C15 GdAl2: calculated and measured properties

### Debye temperature
| source | value | notes |
|---|---|---|
| r²SCAN | 415 K | calculated |
| lab | 406 K | from elastic constants, from measured elastic constants |

### C44
| source | value | notes |
|---|---|---|
| vdW-DF3-opt2 | 58.5 GPa | calculated |
| BEEF-vdW | 59.2 GPa | calculated |
| PBE0 | 63.3 GPa | calculated |
| PBE+D3 | 65.5 GPa | calculated |
| B3LYP | 50.6 GPa | calculated |
| GGA-PBEsol | 62.4 GPa | calculated |
| LDA | 64.9 GPa | calculated |
| GGA-PBE | 58 GPa | calculated |
| BLYP | 44 GPa | calculated |
| r2SCAN+D3 | 69.9 GPa | calculated |
| optB88-vdW | 54.3 GPa | calculated |
| HSE06 | 62.8 GPa | calculated |
| r²SCAN | 66.4 GPa | calculated |
| RPBE | 55.2 GPa | calculated |
| lab | 64.61 GPa | 4 K, measured elastic constants |

### C11
| source | value | notes |
|---|---|---|
| BEEF-vdW | 166 GPa | calculated |
| r2SCAN+rVV10 | 181 GPa | calculated |
| r²SCAN | 177 GPa | calculated |
| revPBE+D3 | 186 GPa | calculated |
| RPBE | 154 GPa | calculated |
| HSE06 | 177 GPa | calculated |
| PBE+D3 | 178 GPa | calculated |
| GGA-PBEsol | 173 GPa | calculated |
| HSEsol | 185 GPa | calculated |
| PBE0 | 183 GPa | calculated |
| B3LYP | 160 GPa | calculated |
| BLYP | 137 GPa | calculated |
| GGA-PBE | 162 GPa | calculated |
| LDA | 180 GPa | calculated |
| lab | 169.3 GPa | 4 K, measured elastic constants |
| lab | 161 GPa | - |

### Density
| source | value | notes |
|---|---|---|
| GGA-PBEsol | 5.84 g/cm³ | calculated |
| GGA-PBE | 5.66 g/cm³ | calculated |
| r²SCAN | 5.72 g/cm³ | calculated |
| lab | 5.689 g/cm³ | X-ray density |

### Bulk modulus
| source | value | notes |
|---|---|---|
| PET-OMat, Reuss's bound at 300 K, on a structure that the potential relaxed and DFT didn't | 71.1 GPa | calculated |
| HSE06+D3 | 90.2 GPa | calculated |
| PBE0 | 82.6 GPa | calculated |
| HSE06 | 80.9 GPa | calculated |
| r2SCANh | 82.9 GPa | calculated |
| r²SCAN | 82 GPa | calculated |
| optB88-vdW | 75 GPa | calculated |
| rev-vdW-DF2 | 77.6 GPa | calculated |
| GGA-PBEsol | 80.9 GPa | calculated |
| GGA-PBE | 75.7 GPa | calculated |
| rVV10 | 78.2 GPa | calculated |
| BEEF-vdW | 77.5 GPa | calculated |
| LDA | 85.1 GPa | calculated |
| vdW-DF3-opt2 | 77.9 GPa | calculated |
| lab | 75.3 GPa | - |
| lab | 80 GPa | - |

### C12
| source | value | notes |
|---|---|---|
| GGA-PBE | 32.7 GPa | calculated |
| r²SCAN | 33.8 GPa | calculated |
| vdW-DF3-opt2 | 33.8 GPa | calculated |
| HSE06 | 32.8 GPa | calculated |
| revPBE | 30.8 GPa | calculated |
| optB86b-vdW | 33.8 GPa | calculated |
| r2SCAN+D4 | 34.5 GPa | calculated |
| LDA | 37.6 GPa | calculated |
| revPBE+D3 | 33.6 GPa | calculated |
| r2SCAN+D3 | 34.6 GPa | calculated |
| BEEF-vdW | 33.1 GPa | calculated |
| GGA-PBEsol | 34.9 GPa | calculated |
| B3LYP | 32.1 GPa | calculated |
| PBE0 | 32.3 GPa | calculated |
| lab | 34.92 GPa | 4 K, measured elastic constants |

### Lattice constant a
| source | value | notes |
|---|---|---|
| r²SCAN | 7.883 Å | calculated |
| LDA | 7.754 Å | calculated |
| r2SCAN0 | 7.905 Å | calculated |
| r2SCAN+D4 | 7.862 Å | calculated |
| GGA-PBEsol | 7.832 Å | calculated |
| LAK | 7.934 Å | calculated |
| HSE06 | 7.906 Å | calculated |
| B3LYP | 7.97 Å | calculated |
| rVV10 | 7.901 Å | calculated |
| r2SCAN+rVV10 | 7.868 Å | calculated |
| revPBE+D3 | 7.759 Å | calculated |
| PBE0 | 7.898 Å | calculated |
| vdW-DF-cx | 7.858 Å | calculated |
| GGA-PBE | 7.914 Å | calculated |
| lab | 7.902 Å | MgCu2 type, X-ray diffraction |
| lab | 7.9 Å | powder |

### Net moment
| source | value | notes |
|---|---|---|
| r²SCAN | 2.523 μB/atom | calculated |
| vdW-DF-cx | 2.457 μB/atom | calculated |
| LDA | 2.447 μB/atom | calculated |
| revPBE+D3 | 2.467 μB/atom | calculated |
| MS1 | 2.534 μB/atom | calculated |
| HSE06 | 2.46 μB/atom | calculated |
| r2SCAN+rVV10 | 2.527 μB/atom | calculated |
| revPBE | 2.467 μB/atom | calculated |
| RPBE | 2.467 μB/atom | calculated |
| optB88-vdW | 2.45 μB/atom | calculated |
| PBE0 | 2.463 μB/atom | calculated |
| GGA-PBEsol | 2.463 μB/atom | calculated |
| rev-vdW-DF2 | 2.453 μB/atom | calculated |
| GGA-PBE | 2.467 μB/atom | calculated |
| lab | 2.37 μB | saturation moment per atom |
| lab | 2.3 μB | saturation moment per atom, MgCu2 type (C15), 0 K |
| lab | 2.277 μB | saturation moment per atom, pendulum magnetometer |